First-principles data

formula; space group; case; method; remark; result; lab value
AuIn; Cm; -; PBEsol; -; N(E) within ~0.2 eV of EF 0.368 states/eV per atom; -
YAuTe2; R3m, No. 160; -; PET-OMat-S (machine-learned potential); without LO-TO splitting; highest Γ-point phonon frequency 209 cm⁻¹; -
LaLuSe3; C2/m; -; r2SCAN; -; Se-site bond distance averaged over the first neighbor shell 3.192 Å; -
AlB2Sb3; P3m1, No. 156; -; vdW-DF-cx; -; N(E) within ~0.4 eV of EF 0.357 states/eV per atom; -
In3Ni2; P-3m1, No. 164; +2% biaxial strain in the (0001) plane, other dimensions held; PBE; without LO-TO splitting; highest Γ-point phonon frequency 192 cm⁻¹; -
CoPt6Si; P4/mmm, No. 123; at 1.5 GPa; PBEsol; -; "a 3.837 Å; lattice constant c 7.699 Å; density 18.42 g/cm³; average distance from each atom to its closest neighbor 2.713 Å; average distance from the Co site to its 12 nearest neighbors 2.715 Å"; -
ordered Hf0.5Zr0.5TaSi2; Pmm2, No. 25; -2% biaxial strain in the (001) plane; PBE; -; V/N 17.0 Å³ per atom; -
Ga2W3Hf3; R32, No. 155; +1% biaxial strain in the (0001) plane; PBE; -; "a 7.499 Å; lattice constant c 8.876 Å; density 14.13 g/cm³; average distance from each atom to its closest neighbor 2.688 Å; smallest first-neighbour distance of gallium 2.874 Å; distance from Ga to its farthest first-shell neighbor 3.027 Å"; -
GeSe; P63/mmc, No. 194; -; MACE-MPA-0 (machine-learned potential); doubtful: it includes the strain energy of another functional's geometry; total energy with respect to the NaCl-type structure 29.33 meV atom⁻¹; -
MgSn2ZnTe4; Pm; at 3 GPa; PBEsol; -; "density 5.843 g/cm³; average distance from each atom to its closest neighbor 2.715 Å; average distance from the Sn site to its 4 nearest neighbors 3.034 Å"; -
AlBNSb; R3m, No. 160; -; PBEsol; -; lowest q = 0 optical phonon frequency ν_opt (minus sign if imaginary) 80.92 cm⁻¹; -
PbGe; R-3m, No. 166; -; LDA; -; V/N 26.2 Å³ per atom; -
VOCl; -; two-dimensional (2D) nanosheet; rSCAN; -; "N(E) within ~0.2 eV of EF 0.352 states/eV per atom; spin polarization near EF 100 %; highest spin magnetic moment among all atomic sites 1.814 μ_B"; -
ordered Zr0.25Hf0.75O2; C222, No. 21; -; PBE; without LO-TO splitting; highest Γ-point phonon frequency 783 cm⁻¹; -
TaScMg2O6; Pmm2, No. 25; -; PBE; -; formation energy per atom -2.70 eV/atom; -
Al3Mn6TaAs3; P-6m2, No. 187; -; TPSS; -; total magnetic moment per atom 0.90 μ_B/atom; -
Ti2WVO8; Pmmm, No. 47; on the lattice of HfWTi2O8; LDA; -; total magnetic moment per atom 0.14 μ_B/atom; -
Ga4NAs2Sb; Pmm2, No. 25; -; PBEsol; -; N(E) within ~0.2 eV of EF 0.155 states/eV per atom; -
Li3PO4; Pnma, No. 62; -2% biaxial strain in the (001) plane; PBEsol; -; V/N 9.6 Å³ per atom; unstrained Li3PO4 (Pnma): volume = 9.89 Å³/atom (diffraction)
FeZr2Se2S2; Cm, No. 8; -0.5% biaxial strain in the (001) plane; PBE; -; "highest spin magnetic moment among all atomic sites 2.221 μ_B; strain energy 0.441 meV atom⁻¹; average in-plane stress (σxx + σyy)/2 (tensile > 0) -0.596 GPa"; -
MnPS3; -; two-dimensional (2D) nanosheet; PBE; not the ground state; highest spin magnetic moment among all atomic sites 4.079 μ_B; -
SiO2; C2/c; -0.75% biaxial strain in the (001) plane; Vashishta (force field); -; "strain energy 0.334 meV atom⁻¹; average in-plane stress (σxx + σyy)/2 (tensile > 0) -0.519 GPa"; -
NiIn4; Ccce; -1% biaxial strain in the (001) plane; SevenNet-l3i5 (machine-learned potential); -; "strain energy 1.041 meV atom⁻¹; average in-plane stress (σxx + σyy)/2 (tensile > 0) -0.724 GPa"; -
VTaO4; P-421m, No. 113; spins ferromagnetic; PBEsol; -; formation energy per atom -2.70 eV/atom; -
Sc2Y3AlN6; P2/m; -; vdW-DF; -; directionally averaged hole effective mass (harmonic mean) 0.391 m₀; -
Cr4KSb12; Im-3, No. 204; -; PBE; -; V/N 25.8 Å³ per atom; -
PtIn2; Fm-3m; -; MS2; -; "N(E) within ~0.2 eV of EF 0.372 states/eV per atom; average Fermi velocity 11.60 10⁵ m/s"; -
InBN2; C2/m, No. 12; -; LDA; doubtful: it includes the strain energy of another functional's geometry; formation energy per atom -0.27 eV/atom; -
ScNbO4; Cmmm; +2.4% biaxial strain in the (010) plane; PBEsol; -; directionally averaged hole effective mass (harmonic mean) 2.143 m₀; -
PdZrSe4; P2/m, No. 10; +2.4% uniaxial strain along [001]; LDA; -; "N(E) within ~0.2 eV of EF 0.298 states/eV per atom; strain energy 1.917 meV atom⁻¹; uniaxial normal stress (compression negative) 1.288 GPa"; -
ordered Cd0.75Zn0.25Se0.25Te0.75; R3m, No. 160; -; SCAN; -; directionally averaged hole effective mass (harmonic mean) 0.205 m₀; -
SnGe6Pb; Pm, No. 6; -; MACE-MPA-0 (machine-learned potential); -; V/N 26.9 Å³ per atom; -